Calculated properties

Formula & Space group & Case & Functional & Result & experiment \\
\hline
SrYAlTiO$_6$ & R3 & - & r²SCAN & energy of formation -3.49 eV/atom & - \\
Li4Ta2O7 & P-1 & - & r²SCAN & energy of formation -2.77 eV/atom & - \\
AlTiO2(BO3) & P21/c & - & r²SCAN+U & density 3.71 g/cm³; energy above competing phases 30 meV/atom & - \\
Mg$_2$Fe$_3$Si$_3$N$_8$ & P-4 & - & r²SCAN & computed band gap 0.00 eV & - \\
Cu2HgSiTe2S2 & C2 & - & AMSET without the carriers' screening of phonons (r²SCAN's bands fitted to HSE06's, with spin-orbit coupling) & share of polar phonons in the pure crystal's scattering of holes at 600 K 96 %; ratio of the best axis's peak power factor with holes at 600 K by AMSET to the worst axis's at that doping 2.1; peak power factor with holes at 600 K by AMSET along the best axis 28.4 μW/(cm K²); conductivity with 10¹⁹ holes per cm³ at 600 K by AMSET 73 S/cm; mobility with 10¹⁹ holes per cm³ at 600 K by AMSET 45 cm²/(V s) & - \\
Zn$_5$GeAs$_2$S$_4$ & P-4m2 & - & TASK & computed excess of the least direct gap over the band gap in TASK 0.00 eV & - \\
Ir$_4$Ge$_3$As$_2$Se$_3$ & P1 & - & r²SCAN+rVV10 & shear modulus 97 GPa; Young's modulus 242 GPa & - \\
PtV$_2$Se$_6$ & C2/m & - & r²SCAN+rVV10 & bulk modulus 44 GPa & - \\
MgAl4SiP6 & C222 & - & r²SCAN & density 2.33 g/cm³; energy above competing phases 22 meV/atom; cohesive energy 4.08 eV/atom & - \\
Na$_2$ThAs$_2$ & P-3m1 & - & r²SCAN+rVV10 & energy of formation -1.03 eV/atom & - \\
Ca$_3$MgGeN$_4$ & Pnna & - & r²SCAN & shear modulus 53 GPa; Young's modulus 132 GPa & - \\
HfV$_3$O$_8$ & Pc & - & r²SCAN+U & shear modulus 91 GPa; Young's modulus 238 GPa & - \\
Ca4YO5 & I4/m & (001) surface & r²SCAN & surface energy 0.65 J/m2 & - \\
LiBeP & Pnma & - & r²SCAN+rVV10 & volume 12.3 Å³/atom & LiBeP (P4/nmm): volume 13.15 Å³/atom (diffraction) \\
FeSi-type RuSi & - & - & r²SCAN & lattice thermal conductivity along a at 300 K by the Boltzmann equation in r2SCAN 16.02 W/(m K); lattice thermal conductivity along b at 300 K by the Boltzmann equation in r2SCAN 16.02 W/(m K); lattice thermal conductivity along c at 300 K by the Boltzmann equation in r2SCAN 16.02 W/(m K); free path beyond which half of the heat is carried at 300 K by the Boltzmann equation in r2SCAN 71.4 nm; mean lattice thermal conductivity with one isotope of each element at 300 K by the Boltzmann equation in r2SCAN 16.69 W/(m K); share of the heat-carrying phonons' scattering that is by four-phonon collisions at 300 K by the Boltzmann equation in r2SCAN 4.0 % & - \\
CsHgCd$_2$AsTe$_2$ & P4$_2$/mmc & temperature: 300 & Boltzmann equation in PET-MAD, on a structure that the potential relaxed and DFT didn't & mean width of the phonons, as a share of their frequency, at 300 K by the Boltzmann equation in a learned potential 12.20 % & - \\